First-principles data

Heusler Fe2TiSn in Fm-3m by DFT-r2SCAN => shear modulus G 74 GPa, E-modulus 188 GPa
Li3Ni2RuO6 in No. 5 by r2SCAN+U => shear modulus G 83 GPa, E-modulus 208 GPa
C14 zirconium dialuminide in No. 194 by DFT-PBEsol => shear modulus G 94 GPa, E-modulus 224 GPa
ScGaAl2O6 in No. 8 by DFT-r2SCAN => shear modulus G 86 GPa, E-modulus 223 GPa
YCuGa4 in No. 63 by DFT-r2SCAN => shear modulus G 34 GPa, E-modulus 90 GPa
NbBe12 in No. 139 by DFT-r2SCAN => shear modulus G 148 GPa, E-modulus 327 GPa [observed: shear modulus 85.8 GPa (D2b, highly anisotropic compound), Young's modulus 220 GPa (tetragonal, polycrystal)]
ZnNiRhO4 in No. 74 by r2SCAN+U => shear modulus G 61 GPa, E-modulus 165 GPa
Mn2AlGe in P4/mmm by DFT-r2SCAN => shear modulus G 70 GPa, E-modulus 171 GPa
MnP-type FeAs in Pnma by DFT-r2SCAN => shear modulus G 87 GPa, E-modulus 200 GPa
CuMnTeO4F2 in No. 33 by r2SCAN+U => shear modulus G 43 GPa, E-modulus 113 GPa
Hg3Sb2Se3 in No. 160 by r2SCAN+D4 => shear modulus G 16 GPa, E-modulus 43 GPa
MnFe2O4 (manganese ferrite) in No. 63 by r2SCAN+U => shear modulus G 75 GPa, E-modulus 198 GPa
MnCo2Cu2Be2Ga in No. 123 by DFT-r2SCAN => shear modulus G 100 GPa, E-modulus 247 GPa
BN (boron nitride) in No. 186 by DFT-r2SCAN => shear modulus G 404 GPa, E-modulus 902 GPa [observed: BN (hexagonal, P63/mmc): Young's modulus 84 GPa (ceramic, hot-pressed, parallel direction); BN (zincblende, F-43m): shear modulus 399 GPa (single crystal, Brillouin scattering)]
Ca2LaYMg2Ta2O12 in No. 1 by DFT-r2SCAN => shear modulus G 84 GPa, E-modulus 214 GPa
YMn3Ga2 in No. 191 by DFT-r2SCAN => shear modulus G 68 GPa, E-modulus 158 GPa
Cu4FeGaRh4O11 in P3m1 by r2SCAN+U => shear modulus G 50 GPa, E-modulus 137 GPa
Ca6CoPd8Si3 in No. 12 by DFT-PBEsol => shear modulus G 45 GPa, E-modulus 118 GPa
Sr3CoFeO5 in No. 8 by r2SCAN+U => shear modulus G 60 GPa, E-modulus 152 GPa
Mn2SiO4 (manganese orthosilicate) in No. 70 by r2SCAN+U+rVV10 => shear modulus G 56.7 GPa, E-modulus 150 GPa [observed: Mn2SiO4 (Pnma): shear modulus 53.1 GPa (single crystal, 295 K, Brillouin spectroscopy)]
Ta9B19N25 in P3 by DFT-r2SCAN => shear modulus G 251 GPa, E-modulus 599 GPa
TeO3 (tellurium trioxide) in No. 204 by DFT-r2SCAN => shear modulus G 113 GPa, E-modulus 264 GPa
NiAl3O4(OH)4 in No. 31 by r2SCAN+U => shear modulus G 99 GPa, E-modulus 242 GPa
CrTa17N9 in No. 8 by DFT-r2SCAN => shear modulus G 154 GPa, E-modulus 392 GPa